First-principles data

Within PBE, ZrSi5N8 (space group No. 6) (ε_biax = +1.5% in the (010) plane) is found to have a cell length a of 7.947 Å, a b lattice parameter of 2.986 Å, a unit cell dimension c of 7.999 Å, a crystal density of 3.410 g cm⁻³, a mean distance to the closest neighbouring atom of 1.775 Å and a smallest first-neighbour distance of silicon of 1.709 Å.

ordered W0.5Mo0.5Al5 (space group No. 149) (ε_biax = -1% in the (0001) plane) was studied in PBEsol, where its out-of-plane strain normal to (0001) equals 0.429 %.

Within PET-OMat-S+D3(BJ) (machine-learned potential), Sr2BiAsO6 (space group I4/m) (-4.5% biaxial strain in the (001) plane, other dimensions held) is found to have an E_strained − E_unstrained of 58.64 meV per atom and a direction-averaged in-plane stress σip (positive for tension) of -16.98 GPa.

SnZrBa2O6 (space group No. 123) was studied in r2SCAN (remark: doubtful), where its orientationally averaged effective hole mass (harmonic average) equals 1.259 m_e.

zinc germanium dinitride (ZnGeN2) (space group No. 187) was studied in r2SCAN+D3(BJ) (remark: doubtful: it includes the strain energy of another functional's geometry), where its heat of formation equals 0.61 eV atom⁻¹.

Within PBE, InGaO3 (space group Cm) (-1.5% biaxial strain in the (100) plane) is found to have a V/N of 12.5 Å^3/atom. When unstrained InGaO3 (P63/mmc) is measured, the volume is 11.42 Å³/atom (diffraction).

Within PBEsol, PtCrO2 (space group No. 12) (ε_biax = -2% in the (010) plane) is found to have a cell length a of 4.737 Å, a b lattice parameter of 2.967 Å, a unit cell dimension c of 6.177 Å, a crystal density of 11.00 g cm⁻³, a mean distance to the closest neighbouring atom of 1.943 Å and a smallest first-neighbour distance of oxygen of 1.933 Å.

Within PBEsol, Co4ZrCaSi4 (space group No. 12) is found to have a cell length a of 10.32 Å, a b lattice parameter of 3.787 Å, a unit cell dimension c of 7.550 Å, a crystal density of 5.791 g cm⁻³, a mean distance to the closest neighbouring atom of 2.353 Å and an angle between the a and c axes of the conventional cell of 111.3 °.

Within WC, 3R-copper(I) aluminate (ε_biax = +1.6% in the (0001) plane) is found to have an electron band mass of 0.64 m_e.

Within revTPSS, Cu2TlSe2 (space group I4/mmm) is found to have a N(E) within ~0.2 eV of EF of 0.453 states/eV per atom.

Within PET-OMat-S (machine-learned potential), ordered ZnSe0.5S0.5 (space group No. 156) (uniaxial [11-20] strain of +1%) is found to have a V/N of 22.0 Å^3/atom.

Within PET-OMAD-S (machine-learned potential), LiInO2 (space group R-3m) (-0.75% uniaxial strain along [0001]) is found to have an E_strained − E_unstrained of 0.237 meV per atom and a uniaxial stress (tension positive) of -0.944 GPa.

PbSi2Ge3 (space group No. 156) was studied in PBE, where its N(E) within ~0.2 eV of EF equals 0.147 states/eV per atom.

Within PBE, delta-MoN (space group P63mc) (+1.5% uniaxial strain along [0001]) (remark: doubtful) is found to have an E_strained − E_unstrained of 3.972 meV per atom.

Within GFN1-xTB (tight binding), Mo2W2SSe7 (space group No. 156) (ε_biax = -0.8% in the (0001) plane) (remark: doubtful) is found to have an orientationally averaged effective hole mass (harmonic average) of 0.965 m_e.

Within LDA, a 2D sheet of VWZr2Se8 (remark: doubtful: the average over energy may be far from the value at the Fermi level itself, and can even change the other way) is found to have a N(E) within ~0.2 eV of EF of 0.625 states/eV per atom.

Within PBEsol, AlGa4InP6 (space group No. 156) is found to have a heat of formation of -0.37 eV atom⁻¹.

Ni2CoGeSi2 (space group No. 6) (ε_biax = +1.5% in the (001) plane) was studied in PBEsol, where its largest Ge–ligand distance in the first coordination shell equals 2.718 Å and its out-of-plane strain normal to (001) equals -2.099 %.

BiAu2 (space group No. 227) was studied in PET-OMAD-S (machine-learned potential), where its V/N equals 20.8 Å^3/atom. Experimentally, BiAu2 (Fd-3m) has a volume of 20.87 Å³/atom (diffraction).

WMoS4 (space group P2/m) was studied in PET-MAD-S 1.6 (machine-learned potential) (remark: doubtful: it includes the strain energy of another functional's geometry), where its heat of formation equals -0.67 eV atom⁻¹.

Within PET-OMAD-S+D3(BJ) (machine-learned potential), BiSbSe2Te (space group No. 160) is found to have a lowest optical phonon frequency at Γ (imaginary shown as negative) of 53.35 cm⁻¹.

NaCdP (space group P63mc) was studied in PET-OMAD-S (machine-learned potential), where its Hill shear modulus equals 18.67 GPa, its aggregate Young's modulus Y (VRH) equals 46.81 GPa, its C11 equals 95.18 GPa, its C12 equals 33.30 GPa, its C13 equals 2.61 GPa and its C33 equals 47.07 GPa.

NiReSb (space group No. 216) was studied in PBEsol, where its V/N equals 16.5 Å^3/atom.

Co6ZrGe6 (space group No. 191) (ε_biax = +2% in the (0001) plane) was studied in PET-MAD-S 1.6 (machine-learned potential), where its V/N equals 13.3 Å^3/atom. Measurements on unstrained Co6ZrGe6 (P6/mmm) find a volume of 13.32 Å³/atom (diffraction).